Computed values

A (101) thin film of AuFe2Zr3 (roughly 9 angstroms thick, using the ordered phase's crystallographic axes) was studied in DFT-PBEsol, where its unit-cell parameter a equals 3.083 Å, its lattice constant b equals 10.91 Å, its mean nearest-neighbour (NN) spacing equals 2.605 Å and its thickness t measured between outermost atomic centres equals 7.255 Å.

Ni3Al8 (C2/m) was studied in DFT-r2SCAN, where its unit-cell parameter a equals 8.442 Å, its lattice constant b equals 3.714 Å and its c equals 9.841 Å.

monoclinic MnTi4Zr (C2/m, no. 12) was studied in DFT-r2SCAN, where its unit-cell parameter a equals 9.631 Å, its lattice constant b equals 4.483 Å, its c equals 5.538 Å, its mass density equals 5.555 g/cc, its mean nearest-neighbour (NN) spacing equals 2.561 Å and its interaxial angle β in the conventional cell equals 122.4 deg.

Within DFT-r2SCAN, a lead atom occupying an antimony lattice site in rhombohedral Ti6CSb (R-3, no. 148) (1 out of 4) is found to have a unit-cell parameter a of 8.019 Å, a c of 7.035 Å, a doped-site bond distance d_avg, averaged over the 12 nearest neighbours of 2.971 Å and a per-atom volume change ΔV/V0 of 0.568 %.

Within r²SCAN+D3(BJ), 1T-PtS2 (P-3m1, no. 164) is found to have a unit-cell parameter a of 3.552 Å and a c of 5.085 Å. When it is measured, a = 3.543, c = 5.039 Å (Cd(OH)2 type, 293 K, X-ray powder diffraction).

A phosphorus atom occupying a sulfur lattice site in cubic Pd3YS4 (Pm-3n, no. 223) (1 out of 16) was studied in DFT-r2SCAN, where its unit-cell parameter a equals 6.670 Å, its doped-site bond distance d_avg, averaged over the 3 nearest neighbours equals 2.330 Å and its per-atom volume change ΔV/V0 equals -0.066 %.

tetragonal Al2Ga2Yb (I4/mmm, no. 139) was studied in DFT-r2SCAN, where its unit-cell parameter a equals 4.165 Å, its c equals 10.96 Å, its mass density equals 6.404 g/cc, its mean nearest-neighbour (NN) spacing equals 2.643 Å and its separation of the closest pair of atoms equals 2.436 Å.

A (11-20) film of LiCrSe2 (about 7 Å thick ({110} on the underlying cubic axes)) was studied in DFT-PBEsol, where its unit-cell parameter a equals 6.328 Å, its lattice constant b equals 6.520 Å, its mean nearest-neighbour (NN) spacing equals 2.454 Å and its thickness t measured between outermost atomic centres equals 5.701 Å.

Within DFT-PBEsol, hexagonal AmCl3 (P63/m, no. 176) is found to have a unit-cell parameter a of 7.332 Å, a c of 4.119 Å, a mass density of 6.052 g/cc, a mean nearest-neighbour (NN) spacing of 2.827 Å and a separation of the closest pair of atoms of 2.827 Å. As measured, AmCl3 (P63/m) has a = 7.382, c = 4.214 Å (hexagonal) and a density of 5.87 g/cm³ (hexagonal, 298 K).

Within DFT-HSE06, orthorhombic Ga2MgGeN4 (Pmm2, no. 25) is found to have a unit-cell parameter a of 3.178 Å, a lattice constant b of 6.479 Å, a c of 4.501 Å, a mass density of 5.238 g/cc, a mean nearest-neighbour (NN) spacing of 1.880 Å and an average distance from Ge to its 4 nearest neighbors of 1.881 Å.

Ni substituting for Co in Mg2Co3Ga (R-3m) (1 in 12) was studied in DFT-PBEsol, where its unit-cell parameter a equals 4.867 Å, its c equals 11.78 Å, its doped-site bond distance d_avg, averaged over the 6 nearest neighbours equals 2.458 Å and its per-atom volume change ΔV/V0 equals -0.131 %.

Within DFT-r2SCAN, epsilon-Ti2N (P42/mnm, no. 136) is found to have a unit-cell parameter a of 4.943 Å, a c of 3.028 Å, a mass density of 4.927 g/cc, a mean nearest-neighbour (NN) spacing of 2.075 Å and a separation of the closest pair of atoms of 2.075 Å. As measured, it has a = 4.945, c = 3.034 Å (diffraction) and a density of 4.913 g/cm³ (X-ray density).

A silicon atom occupying an arsenic lattice site in orthorhombic Al3Ga3As2Sb4 (Pmm2, no. 25) (1 out of 8) was studied in DFT-r2SCAN, where its unit-cell parameter a equals 4.224 Å, its lattice constant b equals 12.74 Å, its c equals 5.997 Å, its doped-site bond distance d_avg, averaged over the 4 nearest neighbours equals 2.436 Å and its per-atom volume change ΔV/V0 equals -0.141 %.

Within DFT-r2SCAN, V2MoMn (P4/mmm) is found to have a unit-cell parameter a of 4.185 Å and a c of 2.975 Å.

Within DFT-r2SCAN, monoclinic ordered Cd0.5Zn0.5Se0.75Te0.25 (Pm, no. 6) is found to have a unit-cell parameter a of 6.984 Å, a lattice constant b of 4.242 Å and a c of 7.338 Å.

Se substituting for S (3-fold site) in Hf5S8 (R-3m) (1 in 16) was studied in DFT-r2SCAN, where its unit-cell parameter a equals 7.182 Å, its c equals 17.75 Å, its doped-site bond distance d_avg, averaged over the 3 nearest neighbours equals 2.636 Å and its per-atom volume change ΔV/V0 equals 0.479 %.